Relaxed structures from a DFT study of interstitial Mn in PbZrO3 (Pbam)

They can include metastable forms and reference structures, such as a clean host or a free molecule. Learned potentials proposed many of the starting structures, and made any amorphous part.

A periodic cell (MnO48Pb16Zr16, atomic moments summing to 3 μB), relaxed in r2SCAN:
81
Lattice="-5.9157 0 8.2202 5.9157 0 8.2202 0 11.8259 0" pbc="T T T"
O 0.151 2.863 1.846
O -0.188 9.007 1.79
Zr 1.418 4.487 2.024
Zr -1.427 7.407 2.062
O -0.001 5.941 2.201
O -0.042 0.006 2.407
O -1.644 1.705 4.109
Pb 0.938 1.788 4.105
O 1.652 4.168 4.107
Pb -1.838 4.462 4.1
Pb 1.813 7.387 4.119
O -1.653 7.784 4.109
O 1.378 10.053 4.108
Pb -1.214 10.483 4.112
O -2.951 5.911 5.742
O -0.038 0.01 5.809
O 2.967 5.911 5.806
O 0.014 5.954 6.015
O 2.966 11.822 6.111
Zr -1.563 1.478 6.194
Zr 4.422 1.498 6.167
Zr 1.42 4.484 6.191
Zr -1.425 7.405 6.158
Zr 1.488 10.344 6.165
Zr -4.357 10.365 6.199
O -2.941 11.813 6.184
O 0.145 2.867 6.371
O 3.126 3.095 6.404
O -3.145 8.718 6.445
O 2.765 8.726 6.39
O -0.197 9.014 6.423
O -2.798 3.099 6.462
O -1.151 1.126 8.219
O 4.764 1.125 8.219
Pb -4.689 1.504 8.228
Pb 1.229 1.502 8.205
Pb -1.739 4.382 8.231
Pb 4.178 4.381 8.201
O -4.135 4.819 8.213
O 1.78 4.818 8.224
O -1.786 7.031 8.212
O 4.13 7.03 8.225
Pb -4.186 7.456 8.236
Pb 1.732 7.456 8.205
Pb -1.239 10.349 8.231
Pb 4.678 10.345 8.211
O -4.77 10.705 8.22
O 1.146 10.705 8.215
O 0.181 2.841 10
O -2.778 3.107 10.039
O 3.127 3.109 9.982
O -3.14 8.737 10.041
O 2.782 8.73 9.984
O -0.159 8.984 10.082
Zr 4.353 1.477 10.243
Zr -1.426 7.359 10.243
Zr 1.559 10.364 10.239
O -2.953 0.004 10.325
Zr -1.492 1.499 10.27
Zr 1.42 4.439 10.278
Zr -4.426 10.344 10.271
O 2.965 11.824 10.253
O -0.012 5.897 10.421
O 0.051 0.02 10.618
O -2.961 5.923 10.631
O 2.956 5.919 10.695
Mn -2.95 0.012 12.328
Pb 1.207 1.36 12.325
O -1.374 1.786 12.329
O 1.645 4.056 12.328
Pb -1.818 4.464 12.317
Pb 1.833 7.382 12.338
O -1.654 7.677 12.33
Pb -0.932 10.041 12.332
O 1.612 10.128 12.328
O 0.056 0.024 14.039
O 0.004 5.91 14.237
Zr 1.422 4.436 14.377
Zr -1.423 7.355 14.416
O -0.165 8.988 14.576
O 0.173 2.847 14.661

A periodic cell (MnO48Pb16Zr16, charge +2, atomic moments summing to 2.9 μB), relaxed in r2SCAN with forces of up to 0.25 eV/Å left:
81
Lattice="-5.9157 0 8.2202 5.9157 0 8.2202 0 11.8259 0" pbc="T T T"
O 0.181 2.841 1.901
O -0.261 9.113 1.882
Zr -1.424 7.399 2.048
Zr 1.436 4.531 2.076
O 0.046 5.979 2.18
O 0.167 0.168 2.287
O -1.487 1.786 4.103
O 1.66 4.157 4.139
Pb -1.777 4.418 4.05
O -1.617 7.779 4.105
O 1.304 9.99 4.095
Pb 1.828 7.456 4.174
Pb -1.143 10.279 4.168
Pb 1.434 1.606 4.709
O -2.817 5.785 5.842
O 3.059 5.858 5.833
O 0.044 0.031 5.868
O 3.003 11.764 6.002
Zr -1.522 1.447 6.114
O 0.095 6.039 6.068
Zr -1.442 7.38 6.144
Zr -4.376 10.266 6.13
O -2.914 11.741 6.076
Zr 4.401 1.468 6.171
Zr 1.42 4.535 6.184
Zr 1.53 10.328 6.165
O 2.704 8.656 6.301
O -0.269 9.086 6.323
O 0.106 2.92 6.408
O 3.065 3.032 6.397
O -3.192 8.645 6.353
O -2.877 2.987 6.455
Pb -4.56 1.363 7.602
Pb -1.799 4.437 8.107
O -1.174 1.128 8.212
O 4.7 1.143 8.185
Pb 4.178 4.35 8.204
O -4.147 4.81 8.214
O 1.808 4.822 8.225
O -1.786 7.063 8.211
O 4.154 7.124 8.215
Pb -4.176 7.401 8.212
Pb 1.724 7.426 8.234
Pb -1.213 10.321 8.199
Pb 4.684 10.381 8.205
O -4.739 10.548 8.182
O 1.195 10.619 8.204
Pb 1.191 1.532 8.259
O -3.043 2.816 10.049
O 0.115 2.9 10.025
O 3.126 3.072 9.989
O -3.164 8.692 10.077
O 2.717 8.665 10.095
O -0.211 9.026 10.056
O -3.076 0.109 10.341
Mn -4.422 1.489 10.261
Zr -1.434 1.463 10.264
Zr 4.368 1.46 10.273
Zr 1.444 4.475 10.271
Zr -1.403 7.373 10.261
Zr -4.417 10.271 10.251
Zr 1.543 10.337 10.255
O 0.125 6.019 10.428
O 3.023 11.753 10.352
O 0.049 0.034 10.581
O -2.833 5.781 10.581
O 3.033 5.881 10.641
Pb 1.783 7.391 12.228
Pb 1.171 1.467 12.273
O -1.354 1.804 12.312
O 1.681 4.083 12.311
O -1.635 7.733 12.316
O 1.309 9.985 12.305
Pb -1.766 4.494 12.395
Pb -1.146 10.252 12.361
O 0.083 0.07 14.034
O 0.091 6.015 14.212
Zr 1.426 4.488 14.352
Zr -1.408 7.387 14.397
O 0.079 2.943 14.513
O -0.281 9.106 14.491

A periodic cell (MnO48Pb16Zr16, charge +2, atomic moments summing to 4.7 μB), relaxed in r2SCAN:
81
Lattice="-5.9157 0 8.2202 5.9157 0 8.2202 0 11.8259 0" pbc="T T T"
O 0.106 2.936 1.885
O -0.258 9.095 1.88
Zr -1.427 7.401 2.045
Zr 1.414 4.535 2.069
O 0.067 6.019 2.182
O 0.057 0.063 2.322
Pb -1.768 4.419 4.046
O -1.514 1.782 4.119
O 1.663 4.173 4.114
Pb 1.815 7.432 4.143
O -1.619 7.77 4.101
O 1.29 9.977 4.1
Pb -1.133 10.33 4.067
Pb 1.36 1.559 4.751
O 0.01 0.017 5.832
O -2.842 5.815 5.803
O 3.053 5.864 5.819
O 2.88 0.039 5.993
O 0.095 6.025 6.028
Zr -1.554 1.449 6.139
Zr -1.428 7.381 6.141
Zr -4.391 10.256 6.136
Zr 4.374 1.46 6.151
Zr 1.434 4.535 6.167
Zr 1.51 10.294 6.171
O -2.988 11.808 6.162
O 0.195 2.824 6.312
O 3.052 3.021 6.321
O 2.728 8.677 6.316
O -3.174 8.664 6.35
O -0.233 9.058 6.368
O -2.892 2.98 6.499
Pb -4.601 1.377 7.558
O -1.131 1.153 8.21
O 4.652 1.185 8.188
Pb 4.185 4.319 8.209
Pb -1.822 4.38 8.221
O -4.131 4.835 8.213
O 1.796 4.8 8.21
O -1.779 7.072 8.207
O 4.149 7.107 8.212
Pb -4.174 7.407 8.213
Pb 1.74 7.412 8.214
Pb -1.233 10.324 8.204
Pb 4.711 10.377 8.232
O -4.739 10.53 8.202
O 1.185 10.638 8.209
Pb 1.249 1.484 8.319
O -2.888 2.957 10.039
O 3.112 3.075 9.988
O 0.175 2.853 10.068
O -3.162 8.681 10.091
O 2.718 8.671 10.089
O -0.246 9.068 10.105
Zr -1.405 7.354 10.249
O -2.978 0.01 10.33
Zr -1.437 1.45 10.263
Mn -4.399 1.501 10.261
Zr 4.374 1.469 10.279
Zr 1.45 4.47 10.268
Zr -4.393 10.277 10.255
Zr 1.548 10.341 10.251
O 0.115 6.004 10.408
O 2.978 11.794 10.356
O 0.072 0.041 10.563
O -2.843 5.824 10.587
O 3.037 5.871 10.639
Pb 1.19 1.497 12.226
O -1.312 1.772 12.311
O 1.685 4.076 12.314
Pb 1.806 7.388 12.253
O -1.617 7.752 12.316
O 1.294 10.017 12.314
Pb -1.149 10.184 12.259
Pb -1.802 4.435 12.351
O 0.135 0.137 14.16
O 0.099 6.014 14.227
Zr 1.441 4.501 14.347
Zr -1.404 7.381 14.393
O 0.106 2.924 14.547
O -0.265 9.098 14.512

A periodic cell (MnO48Pb16Zr16, charge +4, atomic moments summing to 2.9 μB), relaxed in r2SCAN with forces of up to 0.11 eV/Å left:
81
Lattice="-5.9157 0 8.2202 5.9157 0 8.2202 0 11.8259 0" pbc="T T T"
O 0.24 2.812 1.889
O -0.291 9.148 1.867
Zr -1.424 7.378 2.046
Zr 1.462 4.551 2.091
O 0.216 0.218 2.23
O 0.069 5.992 2.16
O -1.357 1.766 4.132
O 1.628 4.138 4.13
Pb -1.781 4.397 4.134
Pb 1.846 7.429 4.116
O -1.569 7.791 4.101
O 1.262 10.03 4.072
Pb -1.177 10.217 4.104
Pb 1.118 1.529 4.622
O -2.972 5.947 5.792
O 2.941 5.968 5.79
O -0.063 11.823 5.835
O 2.724 0.193 5.962
Zr 4.291 1.466 6.114
O -0.069 5.841 6.114
Zr -1.427 7.374 6.133
Zr -4.402 10.224 6.121
Zr 1.506 10.304 6.149
O -3.162 0.139 6.201
Zr -1.612 1.454 6.201
Zr 1.454 4.52 6.169
O 0.303 2.73 6.323
O 3.222 3.185 6.32
O 2.817 8.78 6.321
O -2.716 3.154 6.386
O -3.055 8.783 6.421
O -0.177 9.018 6.359
Pb -4.804 1.197 7.649
O -1.134 1.173 8.206
O 4.668 1.214 8.178
Pb 4.209 4.367 8.228
Pb -1.725 4.47 8.167
O -4.087 4.815 8.226
O 1.846 4.786 8.222
O -1.778 7.024 8.212
O 4.148 7.099 8.21
Pb -4.146 7.394 8.184
Pb 1.748 7.413 8.217
Pb -1.206 10.295 8.201
Pb 4.649 10.293 8.178
O -4.774 10.604 8.191
O 1.205 10.659 8.197
Pb 1.254 1.452 8.257
O 0.12 2.908 10.041
O -3.031 2.807 10.076
O 3.155 3.084 10.055
O -3.151 8.703 10.068
O 2.715 8.664 10.082
O -0.239 9.063 10.097
Mn -4.363 1.503 10.218
Zr -4.414 10.258 10.241
Zr 1.568 10.352 10.243
O -3.073 0.127 10.307
Zr -1.378 1.471 10.265
Zr 4.357 1.465 10.284
Zr 1.466 4.449 10.274
Zr -1.383 7.344 10.251
O 0.162 6.033 10.403
O 3.075 11.73 10.355
O 0.036 0.017 10.541
O -2.837 5.815 10.613
O 3.03 5.902 10.669
Pb 1.765 7.32 12.19
Pb -1.127 10.183 12.22
O -1.274 1.801 12.319
O 1.658 4.079 12.328
O -1.612 7.753 12.307
O 1.293 10.06 12.309
Pb 1.175 1.53 12.357
Pb -1.743 4.453 12.459
O 0.017 0.065 14.202
O -0.059 5.837 14.228
Zr 1.46 4.486 14.39
Zr -1.41 7.37 14.387
O 0.272 2.759 14.517
O -0.173 9.001 14.545

A periodic cell (MnO48Pb16Zr16, charge -5), relaxed in r2SCAN with forces of up to 0.20 eV/Å left:
81
Lattice="-5.9157 0 8.2202 5.9157 0 8.2202 0 11.8259 0" pbc="T T T"
O 0.242 2.796 1.803
O -0.129 8.951 1.879
Zr -1.446 7.391 2.018
Zr 1.422 4.454 2.053
O -0.112 5.821 2.091
O -0.11 11.771 2.198
O -0.989 1.861 4.111
O 1.506 4.028 4.108
Pb -1.874 4.432 4.15
Pb 1.763 7.541 4.103
O -1.543 7.694 4.108
Pb -1.278 10.152 4.109
O 1.383 10.161 4.106
Pb 1.305 1.609 4.181
O 2.855 6.008 5.679
O -3.063 6.025 5.847
O -0.137 11.742 5.985
O -3.072 0.093 6.051
Zr -1.552 1.484 6.113
Zr 4.402 1.502 6.144
O -0.146 5.782 6.111
Zr 1.43 4.462 6.17
Zr -1.448 7.395 6.201
Zr 1.477 10.438 6.22
O 2.723 0.225 6.323
O -2.69 3.228 6.269
O 3.204 3.234 6.35
O -0.109 8.933 6.33
O 0.302 2.744 6.367
O -3.042 8.823 6.512
O 2.865 8.874 6.48
O -1.276 1.278 8.14
Pb -4.166 7.666 8.142
Pb 1.216 1.408 8.207
Pb 4.256 4.433 8.197
O -4.081 4.752 8.244
O 1.821 4.754 8.19
O 4.116 7.031 8.176
O -4.77 10.547 8.151
Pb 4.693 10.45 8.182
O 4.62 1.262 8.293
Pb -4.724 1.409 8.274
Pb -1.658 4.442 8.265
O -1.795 7.022 8.257
Pb 1.763 7.653 8.291
Pb -1.229 10.45 8.285
O 1.151 10.567 8.283
O 2.852 8.811 9.933
O -3.062 8.86 9.949
O 0.174 2.826 10.041
O -3.149 0.184 10.082
O -2.737 3.212 10.075
O 3.191 3.201 10.138
O -0.149 5.726 10.062
Zr 1.412 4.443 10.219
O -0.09 8.846 10.167
Zr -4.436 10.442 10.223
Zr -1.522 1.504 10.295
Zr 4.365 1.497 10.336
Zr -1.44 7.333 10.335
O -0.182 11.746 10.285
O 2.858 0.08 10.396
O 2.861 6.017 10.576
Zr 1.406 10.396 10.553
O -3.047 5.999 10.755
Mn -0.356 0.046 12.333
Pb 1.716 1.469 12.335
O -1.702 1.637 12.328
O 1.467 4.401 12.332
Pb -1.664 4.593 12.333
O -0.844 6.838 12.33
Pb 1.696 7.274 12.32
O 2.229 9.733 12.334
Pb -1.696 9.834 12.322
Zr 1.4 10.396 14.111
Zr -1.438 7.337 14.321
O -0.203 11.726 14.378
Zr 1.405 4.446 14.45
O -0.067 8.824 14.486
O 0.192 2.812 14.625
O -0.161 5.714 14.597

A periodic cell (MnO48Pb16Zr16, charge -5, atomic moments summing to 2 μB), relaxed in r2SCAN with forces of up to 0.15 eV/Å left:
81
Lattice="-5.9157 0 8.2202 5.9157 0 8.2202 0 11.8259 0" pbc="T T T"
O -0.09 8.886 1.741
O 0.289 2.738 1.827
Zr 1.441 4.443 2.06
Zr -1.437 7.361 2.05
O -0.246 11.668 2.078
O -0.146 5.748 2.152
O 1.182 10.19 4.04
Pb 1.348 1.633 4.141
O -1.055 1.795 4.095
O 1.504 4.022 4.111
Pb -1.853 4.383 4.099
Pb 1.731 7.46 4.086
O -1.506 7.709 4.125
Pb -1.268 10.227 4.136
O 2.829 6.021 5.689
O -3.096 0.145 5.975
O -3.081 6.085 5.959
O -0.209 11.635 6.045
Zr -1.51 1.503 6.141
Zr 4.368 1.544 6.132
Zr 1.643 10.372 6.128
O -2.693 3.213 6.229
Zr -4.488 4.448 6.237
Zr 1.448 4.431 6.176
O -0.127 5.774 6.153
Zr 4.44 7.309 6.184
Zr -1.416 7.386 6.193
O 2.615 0.376 6.313
O 0.323 2.697 6.318
O 3.25 3.294 6.322
O -0.009 8.889 6.378
O -2.95 8.926 6.514
O 2.862 8.801 6.776
Pb -1.149 10.426 7.979
Pb -4.093 7.67 8.123
O -4.721 10.589 8.104
O -1.322 1.314 8.157
Pb 1.325 1.307 8.181
Pb -4.723 1.359 8.198
O 4.554 1.395 8.247
Pb 4.297 4.419 8.215
O 1.8 4.639 8.213
O 4.218 6.936 8.219
O 1.24 10.695 8.245
Pb -1.638 4.562 8.296
O -4.104 4.747 8.256
O -1.758 7.088 8.289
Pb 1.699 7.572 8.39
Pb 4.524 10.302 8.43
O 3.015 8.934 9.867
O 0.184 8.687 9.982
O -3.068 8.881 9.973
O -2.706 3.257 10.078
O -0.201 5.704 10.13
O -3.217 0.23 10.171
O 0.175 2.813 10.197
Zr 1.384 4.447 10.234
Zr -4.438 10.431 10.161
Zr -1.54 1.536 10.254
Zr 4.391 1.502 10.287
O 3.224 3.24 10.261
O -0.207 11.731 10.347
O 2.809 0.139 10.395
Zr -1.425 7.483 10.414
O 2.8 6.093 10.538
Zr 1.38 10.378 10.513
O -3.049 6.028 10.744
Mn -0.392 0.06 12.289
Pb 1.733 1.506 12.321
O -1.757 1.63 12.31
Pb -1.6 4.653 12.28
O 2.087 9.671 12.312
O 1.518 4.452 12.352
O -0.867 6.881 12.366
Pb 1.626 7.264 12.373
Pb -1.878 9.749 12.48
Zr 1.375 10.394 14.126
O -0.183 11.789 14.251
O -0.093 8.827 14.383
O 0.223 2.792 14.545
O -0.194 5.666 14.582

A periodic cell (MnO48Pb16Zr16, charge -5, atomic moments summing to 3.4 μB), relaxed in r2SCAN with forces of up to 0.31 eV/Å left:
81
Lattice="-5.9157 0 8.2202 5.9157 0 8.2202 0 11.8259 0" pbc="T T T"
O 0.051 2.876 1.745
O -0.125 8.94 1.73
Zr 1.423 4.403 1.986
O 0.034 5.969 2.009
O -0.15 11.682 2.26
Pb 1.748 7.194 4.035
Pb -1.205 10.293 4.002
O -1.522 1.667 4.08
O 1.449 4.35 4.053
O -1.426 7.698 4.094
O 1.204 9.95 4.092
Pb -1.743 4.364 4.168
Pb 1.315 1.22 4.371
O -2.869 5.869 5.651
O 2.825 0.088 5.962
O -3.238 0.205 5.962
O 2.588 6.256 6.033
O -0.388 11.449 6.03
Zr 4.281 1.622 6.12
Zr 1.626 4.229 6.142
O -0.092 5.682 6.146
Zr -1.345 7.267 6.149
Zr 1.521 10.282 6.142
Zr -1.537 1.431 6.159
O -3.046 8.817 6.187
O 0.196 2.68 6.306
O -2.696 3.165 6.337
O 2.942 8.921 6.394
O 0.023 8.741 6.456
O 2.87 2.755 7.139
Pb 1.687 7.248 7.98
Pb -1.644 4.394 8.139
O -4.191 4.782 8.124
Pb -1.18 10.293 8.086
O -1.451 1.089 8.179
O 4.777 1.091 8.155
Pb -4.695 1.454 8.176
O 1.75 4.816 8.248
O -1.785 7.057 8.174
O 4.189 7.088 8.175
Pb 4.663 10.355 8.249
O 1.2 10.584 8.18
O -4.676 10.691 8.18
Pb 4.216 4.427 8.329
Pb -4.263 7.305 8.346
Pb 1.419 1.505 8.456
O 0.05 2.915 9.921
O 2.943 2.893 9.996
O -2.847 3.09 9.971
O -3.03 8.875 10.046
O -0.155 8.957 10.018
O 2.893 8.822 10.121
Zr -1.538 1.441 10.204
Zr 1.497 10.284 10.227
O 2.89 11.819 10.217
Zr 4.392 1.437 10.259
Zr 1.393 4.457 10.294
O 0.052 5.982 10.318
Zr -1.435 7.373 10.279
Zr 4.453 7.359 10.25
Zr -4.387 10.331 10.253
O -3.088 6.051 10.413
O -3.07 0.05 10.5
O -0.081 11.784 10.526
O 3.01 5.857 10.613
Mn -2.906 3.127 12.049
O -1.493 1.733 12.255
O 1.785 4.045 12.306
O -1.662 7.767 12.312
O 1.281 10.053 12.293
Pb -1.203 10.444 12.313
Pb 1.27 1.432 12.545
Pb 1.801 7.443 12.474
Pb -1.271 4.681 13.212
O -0.121 0 13.931
Zr 1.4 4.56 14.326
O 0.596 6.558 14.449
Zr -1.385 7.401 14.37
Zr 1.487 10.334 14.364
O 0.38 2.625 14.512
O -0.203 9.122 14.554

A periodic cell (MnO48Pb16Zr16, charge -4, atomic moments summing to 1.3 μB), relaxed in r2SCAN with forces of up to 0.13 eV/Å left:
81
Lattice="-5.9157 0 8.2202 5.9157 0 8.2202 0 11.8259 0" pbc="T T T"
O 0.253 2.787 1.796
O -0.107 8.931 1.874
Zr -1.454 7.391 2.025
Zr 1.423 4.468 2.05
O -0.13 5.808 2.114
O -0.137 11.74 2.147
O -1.03 1.842 4.105
O 1.484 4.035 4.104
Pb -1.831 4.468 4.136
Pb 1.73 7.489 4.1
O -1.536 7.697 4.115
Pb -1.289 10.153 4.098
O 1.398 10.174 4.103
Pb 1.299 1.631 4.169
O 2.835 6.026 5.683
O -3.061 6.02 5.856
O -3.087 0.128 6.004
O -0.151 11.724 6.001
Zr -1.522 1.482 6.13
Zr 4.375 1.524 6.137
O -0.155 5.777 6.108
Zr 1.432 4.467 6.169
Zr -1.449 7.398 6.197
Zr 1.476 10.438 6.216
O 2.717 0.248 6.313
O -2.696 3.206 6.251
O 3.22 3.257 6.337
O 0.316 2.732 6.362
O -0.092 8.925 6.366
O -3.029 8.843 6.516
O 2.884 8.901 6.483
O -4.761 10.524 8.13
O -1.27 1.274 8.158
Pb -4.731 1.427 8.247
Pb 1.244 1.409 8.206
Pb 4.25 4.432 8.22
Pb -1.669 4.468 8.231
O -4.088 4.75 8.24
O 1.815 4.721 8.192
O 4.128 7.026 8.184
Pb -4.142 7.667 8.162
Pb 4.683 10.446 8.246
O 4.615 1.277 8.271
O -1.803 7.024 8.26
Pb 1.759 7.661 8.3
Pb -1.224 10.422 8.271
O 1.154 10.615 8.297
O 2.892 8.854 9.915
O -3.02 8.892 9.971
O -3.133 0.171 10.125
O 0.19 2.799 10.08
O -2.736 3.224 10.069
O -0.169 5.708 10.062
O -0.045 8.823 10.148
O 3.191 3.192 10.168
Zr 1.405 4.437 10.224
Zr -4.431 10.436 10.22
Zr -1.547 1.535 10.282
Zr 4.384 1.501 10.32
Zr -1.431 7.333 10.344
O 2.848 0.106 10.424
O -0.205 11.728 10.391
O 2.847 6.025 10.575
Zr 1.406 10.392 10.557
O -3.065 6.018 10.743
Mn -0.346 0.049 12.334
Pb 1.745 1.506 12.339
O -1.694 1.671 12.321
O 1.449 4.401 12.332
Pb -1.64 4.595 12.325
O -0.843 6.823 12.326
Pb 1.67 7.254 12.334
O 2.225 9.722 12.329
Pb -1.771 9.756 12.395
Zr 1.407 10.384 14.112
Zr -1.442 7.304 14.339
O -0.192 11.736 14.285
Zr 1.413 4.437 14.441
O -0.098 8.836 14.389
O 0.213 2.786 14.61
O -0.173 5.693 14.592

A periodic cell (MnO48Pb16Zr16, charge -4, atomic moments summing to 2.7 μB), relaxed in r2SCAN with forces of up to 0.12 eV/Å left:
81
Lattice="-5.9157 0 8.2202 5.9157 0 8.2202 0 11.8259 0" pbc="T T T"
O 0.288 2.734 1.838
O -0.047 8.894 1.784
Zr -1.432 7.385 2.04
Zr -1.489 1.511 2.074
Zr 1.443 4.45 2.064
O -0.135 5.774 2.128
O -0.228 11.641 2.16
O -1.094 1.815 4.108
O 1.493 4.019 4.106
Pb -1.828 4.416 4.121
Pb 1.708 7.433 4.109
O -1.505 7.72 4.113
Pb -1.342 10.211 4.113
O 1.447 10.192 4.106
Pb 1.312 1.62 4.192
O 2.854 6.027 5.679
O -3.11 0.162 5.942
O -3.089 6.069 5.904
O -0.197 11.663 6.019
O -0.139 5.769 6.092
Zr -1.499 1.481 6.151
Zr 4.373 1.54 6.174
O -2.694 3.209 6.204
Zr 1.45 4.46 6.159
Zr -1.435 7.387 6.183
Zr 1.524 10.415 6.233
O 2.67 0.295 6.274
O 0.332 2.702 6.322
O 3.223 3.268 6.348
O -2.945 8.925 6.542
O -0.053 8.903 6.457
O 2.815 8.843 6.671
Pb -4.195 7.622 8.077
Pb -1.237 10.331 8.147
O -4.74 10.695 8.134
O -1.292 1.347 8.165
Pb -4.636 1.382 8.242
Pb 1.276 1.381 8.213
Pb -1.662 4.476 8.241
Pb 4.267 4.479 8.207
O -4.113 4.706 8.233
O 1.798 4.683 8.202
O -1.75 6.997 8.234
O 4.181 6.991 8.206
O 4.595 1.305 8.268
O 1.202 10.718 8.296
Pb 1.715 7.614 8.37
Pb 4.667 10.402 8.364
O -3.079 8.876 9.761
O 2.968 8.925 9.9
O 0.048 8.777 10.016
O -3.228 0.27 10.134
O -2.714 3.252 10.063
O -0.207 5.679 10.126
O 0.207 2.774 10.169
O 3.214 3.209 10.236
Zr 1.401 4.435 10.226
Zr -4.397 10.419 10.21
Zr -1.553 1.542 10.264
Zr -1.464 7.378 10.28
O -0.234 11.732 10.374
O 2.803 0.167 10.497
O 2.83 6.066 10.534
Zr 1.39 10.391 10.513
O -3.065 6.037 10.744
Mn -0.454 0.001 12.322
Pb 1.731 1.497 12.325
O -1.689 1.629 12.329
O 1.475 4.478 12.333
Pb -1.544 4.694 12.349
O -0.862 6.981 12.33
Pb 1.636 7.239 12.338
Pb -1.834 9.632 12.331
O 2.168 9.747 12.329
Zr 1.38 10.384 14.144
O -0.237 11.729 14.271
Zr 1.403 4.431 14.439
Zr -1.465 7.382 14.391
O 0.214 2.767 14.51
O -0.225 5.656 14.527
O 0.07 8.744 14.557

A periodic cell (MnO48Pb16Zr16, charge +1, atomic moments summing to 3.9 μB), relaxed in r2SCAN with forces of up to 0.27 eV/Å left:
81
Lattice="-5.9157 0 8.2202 5.9157 0 8.2202 0 11.8259 0" pbc="T T T"
O 0.164 2.787 1.782
O -0.171 8.965 1.832
Zr 1.355 4.449 2.062
O -0.184 5.799 2.144
Zr -1.475 7.417 2.064
O -0.007 11.823 2.443
Pb 1.179 1.495 4.037
Pb -1.746 4.453 3.972
O -1.294 1.847 4.116
O 1.327 4.13 4.112
O -1.669 7.735 4.115
O 1.321 9.96 4.125
Pb 1.823 7.358 4.163
Pb -1.162 10.362 4.155
O 0.087 0.08 5.793
O 2.976 5.879 5.828
O -2.886 5.827 5.865
O -2.843 11.692 6.025
O 3.068 11.677 6.03
Zr 1.448 4.438 6.124
O 0.037 5.988 6.137
Zr -1.533 1.427 6.153
Zr 4.372 1.387 6.2
Zr -1.431 7.453 6.159
Zr -4.384 10.357 6.192
Zr 1.521 10.36 6.17
O 3.033 2.98 6.329
O -3.255 8.626 6.326
O -0.27 9.105 6.349
O -2.901 2.953 6.357
O 2.684 8.661 6.395
O 0.055 2.924 6.517
Pb -1.579 4.528 7.614
O -1.199 1.085 8.234
O 4.715 1.095 8.238
Pb -4.682 1.571 8.216
Pb 1.155 1.554 8.225
O -4.243 4.746 8.218
O 1.775 4.746 8.229
O 4.111 7.033 8.222
O -1.775 7.173 8.21
Pb 1.713 7.412 8.237
O -4.738 10.652 8.231
O 1.154 10.674 8.224
Pb 4.178 4.447 8.3
Pb -4.177 7.369 8.271
Pb -1.236 10.347 8.255
Pb 4.689 10.306 8.274
O 0.152 2.83 10.043
O 2.791 8.763 10.006
O -2.857 3.025 10.141
O 3.161 3.13 10.128
O -3.13 8.759 10.062
O -0.158 8.992 10.073
Zr -1.552 1.415 10.304
Zr 4.378 1.442 10.289
Mn -1.599 4.494 10.318
Zr 1.453 4.454 10.286
Zr -1.471 7.484 10.282
Zr -4.405 10.345 10.296
Zr 1.533 10.357 10.289
O 2.944 0.011 10.435
O -0.139 5.826 10.353
O -3.051 5.952 10.527
O -2.975 11.807 10.452
O 0 -0.001 10.641
O 2.884 5.944 10.634
Pb 1.151 1.454 12.312
O 1.502 4.113 12.342
O -1.675 7.739 12.346
O 1.336 9.975 12.342
O -1.286 1.779 12.363
Pb 1.761 7.431 12.447
Pb -1.154 10.356 12.393
Pb -1.455 4.307 12.961
O 0.074 0.038 14.04
O 0.072 6.028 14.265
Zr 1.44 4.434 14.42
Zr -1.445 7.426 14.415
O -0.265 9.075 14.586
O 0.111 2.853 14.672

A periodic cell (MnO48Pb16Zr16, charge +1, atomic moments summing to 3.9 μB), relaxed in r2SCAN:
81
Lattice="-5.9157 0 8.2202 5.9157 0 8.2202 0 11.8259 0" pbc="T T T"
O 0.172 2.784 1.753
O -0.16 8.961 1.819
Zr 1.394 4.424 2.049
O -0.136 5.8 2.138
Zr -1.446 7.395 2.051
O 0.03 11.815 2.433
Pb 1.198 1.474 4.047
Pb -1.689 4.433 3.967
O -1.265 1.836 4.104
O 1.348 4.113 4.107
Pb 1.832 7.337 4.127
O -1.642 7.72 4.099
O 1.341 9.943 4.112
Pb -1.15 10.352 4.124
O 0.099 0.056 5.779
O -2.874 5.813 5.832
O 2.987 5.863 5.806
O -2.841 11.687 5.994
O 3.076 11.667 6.011
Zr -1.519 1.409 6.139
Zr 1.46 4.42 6.124
O 0.043 5.96 6.115
Zr -1.411 7.441 6.142
Zr 4.386 1.369 6.193
Zr -4.365 10.332 6.179
Zr 1.54 10.335 6.158
O -2.882 2.942 6.34
O 3.047 2.962 6.314
O -3.231 8.611 6.306
O -0.241 9.079 6.348
O 2.717 8.651 6.396
O 0.078 2.896 6.51
Pb -1.557 4.516 7.597
O -1.186 1.062 8.219
O 4.726 1.07 8.227
Pb -4.676 1.548 8.203
Pb 1.159 1.537 8.228
O -4.213 4.735 8.198
O 1.811 4.734 8.217
O 4.132 7.007 8.211
O -1.762 7.145 8.193
Pb 1.727 7.391 8.222
Pb -1.21 10.317 8.245
O -4.715 10.631 8.218
O 1.174 10.664 8.213
Pb 4.217 4.426 8.294
Pb -4.159 7.34 8.254
Pb 4.699 10.293 8.253
O 0.093 2.89 10.004
O 2.805 8.737 9.992
O -2.856 2.988 10.134
O 3.166 3.097 10.111
O -3.121 8.718 10.055
O -0.153 8.994 10.064
Zr -1.537 1.384 10.297
Zr 4.401 1.428 10.278
Mn -1.52 4.429 10.285
Zr 1.492 4.434 10.28
O -0.085 5.838 10.339
Zr -1.439 7.449 10.264
Zr -4.38 10.317 10.284
Zr 1.558 10.342 10.273
O -2.94 11.767 10.44
O 2.994 11.792 10.438
O -3.011 5.92 10.528
O 0.056 0.024 10.614
O 2.922 5.919 10.627
Pb 1.181 1.427 12.342
O 1.509 4.095 12.325
O -1.657 7.728 12.33
O 1.342 9.97 12.325
O -1.265 1.754 12.352
Pb 1.782 7.399 12.428
Pb -1.142 10.315 12.378
Pb -1.427 4.289 12.949
O 0.095 0.021 14.03
O 0.082 6.006 14.248
Zr 1.455 4.414 14.395
Zr -1.429 7.407 14.404
O -0.249 9.06 14.564
O 0.126 2.835 14.661
